Within PET-MAD-S 1.6 (machine-learned potential), YB6 [Pm-3m] (+3% uniaxial strain along [111]) is found to have a volume of 9.7 Å³ per atom.
SnIn3Au8 [#160] was studied in HSE06, where its density of states within about 0.4 eV of the Fermi level equals 0.323 states/eV per atom.
YbPd2 [Fd-3m] was studied in r2SCAN (remark: doubtful: two programs disagree under PBEsol), where its lattice constant a equals 7.569 Å and its mean distance to the nearest neighbour equals 2.830 Å.
Within PBEsol, ZnH12TeO9 [R3] is found to have a static dielectric constant of 7.3.
Measurements on GeTe (Fm-3m) at ambient pressure find a volume of 27.16 Å³/atom (diffraction). cubic germanium telluride (at 4 gigapascals) was studied in r²SCAN+SOC, where its volume equals 25.0 Å³ per atom.
Within HSE06+BSE, CH4N2Se [#14] is found to have a binding energy of the lowest direct exciton of 1.832 eV and a refractive index at 589 nm with excitons of 1.854.
CuTiSiP [#129] was studied in GAM, where its lowest optical phonon at the zone centre (negative if imaginary) equals 161.2 cm⁻¹.
Within PBEsol+DMFT, CoZr4Si4 [#12] is found to have a largest lasting moment of a d shell in the paramagnet of 0.117 μB, a largest instantaneous moment of a d shell of 1.406 μB and a mass enhancement of the quasiparticles of 1.116.
Within PET-OMat-S (machine-learned potential), Sn6ScCa [#123] is found to have a shear modulus (Hill average) of 15.00 GPa, a Young's modulus (Hill average) of 40.77 GPa, an elastic constant C11 of 67.24 GPa, an elastic constant C12 of 36.43 GPa, an elastic constant C13 of 37.83 GPa and an elastic constant C33 of 74.42 GPa.
Within PBEsol, Cu4CoSi2S7 [C2] (remark: not the ground state) is found to have a volume of 17.0 Å³ per atom.
Within PET-OMAD-S (machine-learned potential), W2NbTa3C3 [#156] (P3m1 ordering, 12% unlike pairs) is found to have a shear modulus (Hill average) of 106.8 GPa, a Young's modulus (Hill average) of 280.3 GPa, an elastic constant C11 of 427.3 GPa, an elastic constant C12 of 137.9 GPa, an elastic constant C13 of 168.6 GPa and an elastic constant C33 of 436.8 GPa.
Within PBEsol+DMFT, In3NiMn2 [#123] (ε_biax = +1% in the (110) plane) is found to have a largest lasting moment of a d shell in the paramagnet of 3.258 μB and a largest instantaneous moment of a d shell of 3.455 μB.
Within TASK, Au2Pt4Se3S3 [#156] is found to have a density of states within about 0.4 eV of the Fermi level of 0.259 states/eV per atom.
Within r2SCAN, BaCu2O2 [I41/amd] (+1% biaxial strain in the (001) plane) is found to have an energy relative to the unstrained cell of 0.677 meV/atom and a mean in-plane stress, positive in tension of 0.835 GPa.
sodium indate [#166] (under uniaxial strain of -1.6% in the [1-100] direction) was studied in PBEsol, where its energy relative to the unstrained cell equals 1.890 meV/atom and its uniaxial stress, positive in tension equals -3.089 GPa.
Within SCAN+rVV10, Ag6GeSO8 [I41/amd] (+3% shear strain between [100] and [001]) is found to have an energy relative to the unstrained cell of 1.035 meV/atom and a shear stress of 0.903 GPa.
Cs3O4F [I4/mmm] was studied in SevenNet-0 (machine-learned potential) (remark: without LO-TO splitting), where its highest zone-center phonon frequency equals 1120 cm⁻¹.
In experiments on unstrained Tl2O (rhombohedral, R-3m), the density is 10.36 g/cm³. In experiments on unstrained Tl2O (trigonal, R-3m), a = 3.516, c = 37.67 Å. thallium(I) oxide [#166] (under uniaxial strain of +0.75% in the [11-20] direction) was studied in r²SCAN+D3(BJ), where its lattice constant c equals 38.27 Å, its density equals 10.25 g/cm³, its mean distance to the nearest neighbour equals 2.526 Å, its shortest distance from Tl to its first shell of neighbours equals 2.526 Å, its longest distance from Tl to its first shell of neighbours equals 2.541 Å and its mean transverse strain equals -0.267 %.
WHfN [#129] was studied in HSE06, where its formation energy equals -1.13 eV per atom.
MnFe2Si3 [Cmmm] was studied in BEEF-vdW, where its formation energy equals -0.25 eV per atom.
When SiSe2 (Ibam) is measured, the volume is 28.25 Å³/atom (diffraction). Within LDA, SiSe2 [P-3m1] is found to have a volume of 20.5 Å³ per atom.
VHf2Si2 [#127] was studied in PBEsol, where its volume equals 16.1 Å³ per atom.
Within r²SCAN+rVV10, C22H12S4 [#2] (remark: doubtful: the cell isn't fully relaxed) is found to have a formation energy of 0.02 eV per atom.
Within r2SCAN, Ga2Al5As4Bi3 [#160] is found to have an elastic constant C44 of 29.25 GPa, a Poisson's ratio (Hill average) of 0.257, a longitudinal speed of sound in a polycrystal of 4.377 km/s, a transverse speed of sound in a polycrystal of 2.504 km/s and an elastic Debye temperature of 277.5 K.